DFT results

When Al5N4P (I-4m2) is calculated with SCAN, the V/N is 11.9 Å3/atom.

We ran BLYP+U on CoAuS₂ (P6₃/mmc) and found that its V/N is 18.6 Å3/atom.

When NiPtHf₂Ge₂ (R3m) is calculated with hybrid DFT (HSE06), the V/N is 17.9 Å3/atom.

We ran hybrid DFT (HSE06) on MnNbTa (Ima2) and found that its V/N is 15.8 Å3/atom.

When Rh₃Ir (P4/mmm) is calculated with DFT (PBEsol), the V/N is 13.6 Å3/atom.

We ran DFT (r2SCAN) on BaAg2 (P6/mmm) and found that its V/N is 29.7 Å3/atom. Experimentally, BaAg2 (Imma) has a volume of 27.99 Å³/atom (293 K, diffraction).

We ran SevenNet-0 (machine-learned potential) on RuPtO4 (Cmmm) (at 4 GPa) and found that its V/N is 10.9 Å3/atom.

We ran DFT (PBEsol) on AlNiGe (F-43m) and found that its V/N is 14.5 Å3/atom.

When InLi₅O₄ (C2/m) is calculated with MACE-MPA-0 (machine-learned potential), the V/N is 11.1 Å3/atom.

We ran DFT (PBEsol) on CaKI₂Br (Cmcm) and found that its V/N is 36.2 Å3/atom.

We ran HSE06+D3 on F (C2/m) and found that its V/N is 16.0 Å3/atom.

When ordered Ba₂LaAl₀.₅In₀.₅O (I4/mmm) is calculated with DFT (PBEsol), the V/N is 28.9 Å3/atom.

We ran OFR2 on ZnCo₂ZrHf (Imm2) (ε_[010] = +2.25%, uniaxial) and found that its V/N is 15.3 Å3/atom.

We ran DFT (PBEsol) on NiCo₂Ba₆Ge₃ (Cm) and found that its V/N is 33.7 Å3/atom.

We ran DFT (PBEsol) on La2AuCu (Fm-3m) and found that its V/N is 24.6 Å3/atom.

When CdAu₂GeS₃Se (Cm) is calculated with DFT (r2SCAN), the V/N is 23.8 Å3/atom.